DFT (r2SCAN) gives CaRh6As4 (space group P-6m2) a volume of 15.5 Å³/atom. Measurements on it find a volume of 15.33 Å³/atom (diffraction).